When trigonal Ag₂BaTe₂ (P-3m1) is calculated with DFT-PBEsol (remark: without LO-TO splitting), the highest optical phonon frequency at Γ is 124 cm-1. We ran hybrid DFT (HSE06) on trigonal MgScTi (P3m1) and found that its computed bandgap is 0.0 eV. When monoclinic Al₃GaN₃Sb (Cm) is calculated with PET-MAD-S 1.6 (machine-learned potential), the minimum optical phonon frequency ω_min at the Γ point (imaginary modes negative) is 94.94 cm-1. When Cd2Mg2SSe3 (P3m1) is calculated with PET-OMAD-S (machine-learned potential), the minimum optical phonon frequency ω_min at the Γ point (imaginary modes negative) is 29.86 cm-1, the κl,avg (300 K) is 4.851 W/(m K), the κL perpendicular to c at 300 K is 5.659 W/(m K), the lattice thermal conductivity κL along c at 300 K is 3.234 W/(m K) and the isotopically pure lattice thermal conductivity κ_pure at 300 K, averaged over x, y and z is 4.975 W/(m K). As measured, BN (F-43m) at ambient pressure has a volume of 5.91 Å³/atom (diffraction). We ran DFT (LDA) on hexagonal boron nitride (P-6m2) (at 4.5 GPa) and found that its volume per atom is 8 Å^3/atom. We ran DFT-PBEsol on NbNiAl (F-43m) and found that its volume per atom is 16 Å^3/atom. When orthorhombic Al₃N₄Sc (Amm2) (-0.8% uniaxial strain along [010]) is calculated with WC, the computed bandgap is 2.8 eV. When monoclinic BiO₄Sc (P2/c) is calculated with hybrid DFT (HSE06), the highest zone-center phonon frequency of the computed cell is 699.3 cm-1.